WC predicts that the (11-20) Hg1 Mg3 S2 Te2 surface (#156) (4.3 Å film) (remark: doubtful: it includes the strain energy of another functional's geometry) has a surface energy of 0.34 J/m². PBEsol gives Zn substituting for B in BaInBO3F2 (P-62c) (1 in 6) a net spin moment of the cell of 1 μB and a largest spin moment on one atom of 0.174 μB. PBEsol gives Ag2 Al1 Cu2 (#160) a density of states within about 0.4 eV of the Fermi level of 0.286 states/eV per atom. PBEsol gives a neutral Te vacancy (site 4 of 4) in HfSTe (P3m1) (36-atom cell) a density of states within about 0.4 eV of the Fermi level of 0.354 states/eV per atom. Experimentally, SiO2 (phase not stated) has a mean surface energy of 0.287 J/m². SevenNet-l3i5 (machine-learned potential) predicts that the (100) surface of stishovite (SiO2) (P42/mnm) (6.3 Å film) has a surface energy of 1.05 J/m². PBE predicts that Ga2PSb (Pmn21) has a volume of 25.1 Å³ per atom. RPBE predicts that the (010) surface of HfZrO4 (Pmmn) (3.6 Å film) (remark: doubtful: it includes the strain energy of another functional's geometry) has a surface energy of 0.61 J/m². HSE06 predicts that Mg4CdS5 (I-4m2) has a calculated band gap of 3.83 eV. PBEsol gives Ba2 O6 Pb1 Zr1 (#123) a lattice constant a of 4.242 Å, a lattice constant c of 8.441 Å, a density of 7.315 g/cm³, a mean distance to the nearest neighbour of 2.275 Å and a mean distance from Pb to its 6 nearest neighbours of 2.134 Å. PBE predicts that a neutral P vacancy in a sheet of MoPBr (36-atom cell, from the pure elements) has a formation energy of 1.89 eV. Experimentally, bulk RbGeCl3 (P21/m) has an optical gap of 3.9 eV (powder, UV-visible absorption edge). HSE06@PBE gives a (1 0 0) slab of RbGeCl3 (rubidium germanium trichloride) (#11) (5.5 Å film) a calculated band gap of 4.91 eV. LDA gives the (1 1 0) Al1 B2 P3 surface (#36) (15.5 Å film) an ionization potential of 5.21 eV. Experimentally, VO2 (P21/c) has a work function of 4.81 eV. LDA predicts that the (1 0 0) rutile vanadium(IV) oxide surface (#136) (9.1 Å film) (remark: doubtful) has a work function of 5.98 eV. PBE predicts that the Bi_Ge defect (site 10 of 11) in Ge11 Sn1 (#156) (1 in 44) (remark: doubtful) has a substitution energy of 0.65 eV. r²SCAN+rVV10 predicts that HfTiNb4Mn2P4 (Pm) (remark: doubtful: it includes the strain energy of another functional's geometry) has an energy of mixing from HfNb2MnP2 and TiNb2MnP2 in the Pmn21 structure of 1.995 meV/atom. PBEsol gives the (1 1 0) Co1 Cu2 surface (#139) (8.7 Å film) a calculated band gap of 0.00 eV. MACE-MPA-0 (machine-learned potential) gives the (11-20) Li2 Si3 Zn1 surface (#156) (6.1 Å film) a surface energy of 0.68 J/m². PBEsol gives Co1 Ge2 Ir1 (#4) a bulk modulus of 139 GPa. PBE gives CuPt-ordered InGaAs2 (R3m) (remark: doubtful: it includes the strain energy of another functional's geometry) a formation energy of -0.27 eV per atom. PBE gives Cr1 Fe2 Ni1 Ti4 (#160) (remark: without LO-TO splitting) a highest zone-center phonon frequency of 280 cm⁻¹. PBEsol predicts that a neutral Nb vacancy in Li2TaNbO6 (R3) (40-atom cell) has a net spin moment of the cell of 5 μB and a largest spin moment on one atom of 0.818 μB. PW91 predicts that Ge1 Hf1 O8 Si1 Zr1 (#82) (remark: doubtful: it includes the strain energy of another functional's geometry) has an energy of mixing from Hf2GeSiO8 and Zr2GeSiO8 in the I-4 structure of -0.097 meV/atom. PBE gives SnGe4 (C2/m) a formation energy of 0.03 eV per atom. PBEsol gives the (1 0 0) Al1 Br1 N2 Sn1 surface (#119) (5.5 Å film) a calculated band gap of 0.00 eV.